Computed values

Task: estimate the optB88-vdW result for Sr2AgAuSb2 (P-6m2).
Answer: calculated VBM–CBM gap 0.00 eV

Task: estimate the PBE+D3 result for SnSi5C6 (P3m1, trigonal) (biaxial ε∥ = -2.4%, (0001) plane).
Answer: mh* (harmonic average over directions) 0.611 m_e, energy difference ΔE with respect to the unstrained lattice 22.15 meV atom⁻¹ and average of the two in-plane principal stresses (tension taken as positive) -13.77 GPa

Task: estimate the PET-OMAD-S (machine-learned potential) result for TiSrO3 (P6_3/mmc, hexagonal).
Answer: cell volume per atom 12.2 A^3/atom
Experiment gives TiSrO3 (Pm-3m) a volume of 11.85 Å³/atom (diffraction).

Task: estimate the DFT-PBE result for CsCl-type AlRu (-4.5% strain applied along the [001] axis).
Answer: lowest optical-branch frequency at the BZ center (negative for an imaginary mode) 308.7 1/cm

Task: estimate the DFT (LDA) result for ReVS2Te2 (P-6m2, hexagonal) (biaxial ε∥ = +1%, (0001) plane).
Answer: DOS within ~0.2 eV of EF 0.589 states/eV per atom

Task: estimate the DFT (r2SCAN) result for NiPtRu2 (P2/m, monoclinic) (pressure: 3 GPa).
Answer: DOS within ~0.2 eV of EF 1.441 states/eV per atom and mean magnitude of the group velocity on the Fermi surface 3.185 10⁵ m/s

Q: What does GW (G0W0 from PBE) give for rock-salt NaCl (Fm-3m) (+3% uniaxial strain along [111], other dimensions held)?
A: The calculated VBM–CBM gap is 7.95 eV.
As measured, unstrained NaCl (NaCl structure, Fm-3m) has a band gap of 8.5 eV (approximate value).

Q: What does MACE-MPA-0 (machine-learned potential) give for Al2RuWTi (I4mm, tetragonal)?
A: The Voigt–Reuss–Hill shear modulus is 89.81 GPa, the isotropic Young's modulus in the Voigt–Reuss–Hill (VRH) scheme is 234.2 GPa, the c11 is 290.6 GPa, the c12 is 160.6 GPa, the c13 is 136.6 GPa and the c33 is 346.0 GPa.

Task: estimate the PW91 result for Nb3Ti2CN4 (Immm, orthorhombic) (remark: doubtful: it includes the strain energy of another functional's geometry).
Answer: formation energy -1.22 eV atom⁻¹

Task: estimate the PBE+D3(BJ) result for γ-InSe (R3m, rhombohedral) (-1% strain applied along the [0001] axis) (remark: without LO-TO splitting).
Answer: ω_max(Γ) 222 1/cm
When unstrained InSe (γ (3R), R3m) is measured, the highest zone-centre phonon is 225 cm⁻¹ (single crystal, A1 nonpolar mode, Raman scattering).

Task: estimate the DFT-PBE result for CuNiRh2 (Cm, monoclinic) (+1.5% axial strain along [100] at fixed cross-section).
Answer: calculated VBM–CBM gap 0.00 eV

Q: What does PW91 give for NiCuAg4Sb2 (Pmm2, orthorhombic)?
A: The DOS within ~0.2 eV of EF is 0.359 states/eV per atom.

Task: estimate the DFT (r2SCAN) result for Sn2Ba3 (P4_32_12, tetragonal) (-1.5% strain applied along the [001] axis).
Answer: calculated minimum direct band gap 0.800 eV

Task: estimate the TPSS result for half-Heusler MnIrSb (-2.4% strain applied along the [001] axis).
Answer: DOS within ~0.2 eV of EF 0.475 states/eV per atom, mean magnitude of the group velocity on the Fermi surface 4.223 10⁵ m/s, spin polarization near the Fermi level 48.58 % and maximum atom-resolved spin moment 3.250 Bohr magnetons

Q: What does GFN1-xTB (tight binding) give for W2MoReS8 (Pmm2) (remark: doubtful: it relaxed to a cell whose proportions differ from the given one's by over 8%)?
A: The cell volume per atom is 17.3 A^3/atom.

Task: estimate the SevenNet-0+D3(BJ) (machine-learned potential) result for BeNaSb (P6_3/mmc, hexagonal) ((0001)-plane biaxial strain: -2.4%, cell clamped out of plane) (remark: without LO-TO splitting).
Answer: ω_max(Γ) 428 1/cm

Task: estimate the PET-OMAD-S (machine-learned potential) result for CaMgSi (P4/nmm).
Answer: c44 37.28 GPa, Poisson's ratio νH in the Hill approximation 0.192, longitudinal sound velocity vl (polycrystalline) 6.626 km/s, transverse sound velocity vt of the polycrystalline aggregate 4.093 km/s and ΘD (elastic) 474.6 K

Task: estimate the PW91 result for Sn4SSe2Te (Pm) (on the lattice of Ge4SSe2Te).
Answer: calculated VBM–CBM gap 0.00 eV

Task: estimate the PET-OMat-S (machine-learned potential) result for Sn2Ni2Cu3Ag (R3m, rhombohedral).
Answer: formation energy 0.01 eV atom⁻¹

Task: estimate the DFT (LDA) result for Bi6Te5Se (P3m1, trigonal) (+2% strain applied along the [1-100] axis).
Answer: energy difference ΔE with respect to the unstrained lattice 2.202 meV atom⁻¹ and uniaxial stress (+ tensile, − compressive) 1.102 GPa

Q: What does PET-MAD-S 1.6 (machine-learned potential) give for HfZr2WCl12 (R-3m) (remark: without LO-TO splitting)?
A: The ω_max(Γ) is 412 1/cm.

Task: estimate the DFT-PBE result for Al6GaPAs6 (Imm2, orthorhombic).
Answer: mh* (harmonic average over directions) 0.251 m_e

Q: What does DFT (LDA) give for SnGeBi4Se8 (C2/m) (remark: without LO-TO splitting)?
A: The ω_max(Γ) is 181 1/cm.

Q: What does DFT (LDA) give for AlCuRu (F-43m, cubic)?
A: The formation energy is 0.24 eV atom⁻¹.